First-principles data

compound & space group & system & method & remark & average volume per atom [A^3/atom] & experiment \\
\hline
Ti$_3$Sc$_2$N$_4$ & P$\bar{3}$m1, no. 164 & (0001) biaxial strain, ε = +2% & PBEsol & - & 11.3 & - \\
C$_{12}$H$_4$I$_4$Se$_2$S$_4$ & P$\bar{1}$, no. 2 & pressurized to 6 GPa & BEEF-vdW & - & 15.1 & - \\
NbW$_2$Se$_6$ & Cm, no. 8 & - & r2SCAN+D3(BJ) & - & 20.9 & - \\
cubic cesium lead bromide & - & uniaxial [001] strain of -4.5% & PET-OMAD-S (machine-learned potential) & - & 39.1 & unstrained CsPbBr3 (Pm-3m): volume = 40.45 Å³/atom (diffraction) \\
Al$_2$Ga$_5$P$_4$Sb$_3$ & R3m, no. 160 & - & r2SCAN & - & 24.0 & - \\
Mo$_2$V$_3$Hf$_2$ & R$\bar{3}$m, no. 166 & - & PBEsol & - & 15.7 & - \\
NbCsCl$_3$ & P6$_3$/mmc, no. 194 & - & r2SCAN & doubtful: the cells may be in different spin or electronic states, so their differences needn't come from the stated change & 27.8 & - \\
Sr$_2$OTe & P4/nmm, no. 129 & pressurized to 6 GPa & PET-OMAD-S+D3(BJ) (machine-learned potential) & - & 22.8 & - \\
Ga$_2$AgLaMg & I$\bar{4}$m2, no. 119 & - & r2SCAN & - & 21.6 & - \\
NiPtFe$_3$Cu & Pmm2, no. 25 & pressurized to 2.5 GPa & MACE-MPA-0 (machine-learned potential) & - & 12.4 & - \\
BeSnPBi & Cc, no. 9 & - & HSE06 & - & 24.4 & - \\
AuScCd & P$\bar{6}$2m, no. 189 & - & HSE06 & - & 20.1 & - \\
GaCdGd & P6$_3$/mmc, no. 194 & - & r2SCAN & - & 22.7 & - \\
MgSr$_2$H$_6$ & P$\bar{3}$m1, no. 164 & - & PET-MAD-S 1.6+D3(BJ) (machine-learned potential) & - & 11.8 & - \\
PbSn2ZnTe4 & Pmm2 & - & PBEsol & - & 29.9 & - \\
Ti$_2$Hf$_3$S$_5$Se$_5$ & Cm, no. 8 & (010) biaxial strain, ε = -2% & r2SCAN+D3(BJ) & - & 22.0 & - \\